| Crystal | Symmetry | System | Theory | Remark | Result | experiment |
|---|---|---|---|---|---|---|
| chalcopyrite AgAlS2 | I-42d | Sc substituting for Ag, 1 in 8 | GGA-PBEsol | doubtful: the moment doesn't fit the electron count, so bands are partly filled on this k-mesh | calculated widest gap in the density of states around EF 1.831 eV; calculated HOMO-LUMO energy gap ΔEHL 0.000 eV | undoped AgAlS2 (chalcopyrite, I-42d): band gap 3.13 eV |
| zinc-blende AlAs | F-43m | - | GGA-PBEsol | - | calculated widest gap in the density of states around EF 1.344 eV; calculated HOMO-LUMO energy gap ΔEHL 1.344 eV | band gap 2.16 eV (298 K) |
| Ca2I6Mn | - | neutral vacant iodine site (Va_{I}) in a sheet, 36-atom cell | HISS | - | calculated widest gap in the density of states around EF 2.432 eV; total spin magnetic moment of the cell 19 μ_B; maximum spin magnetic moment on a single atom 4.762 μ_B | - |
| pyrite-type magnesium dioxide | - | ruthenium at the magnesium position (Ru_{Mg}), 1 in 8 | r²SCAN | - | calculated widest gap in the density of states around EF 1.044 eV; calculated HOMO-LUMO energy gap ΔEHL 1.044 eV | MgO2 (Pa-3): optical gap 4.41 eV (nanostructure, UV-Vis absorption) |